DFT results

rock salt strontium oxide [Fm-3m, cubic] / r²SCAN+rVV10 / theoretical energy gap 3.75 eV; vs experiment: band gap = 6.0 eV (NaCl type, approximate)
Zn<sub>2</sub>PN<sub>3</sub> [Cmc2<sub>1</sub>, orthorhombic] / r²SCAN+rVV10 / theoretical energy gap 3.13 eV; vs experiment: band gap = 3.8 eV (powder, 295 K, diffuse reflectance)
LiLuW2O8 [P2/c] / r²SCAN+rVV10 / theoretical energy gap 3.98 eV
NaZnAsO<sub>4</sub> (sodium zinc arsenate) [P6<sub>3</sub>, hexagonal] / r²SCANh / theoretical energy gap 4.68 eV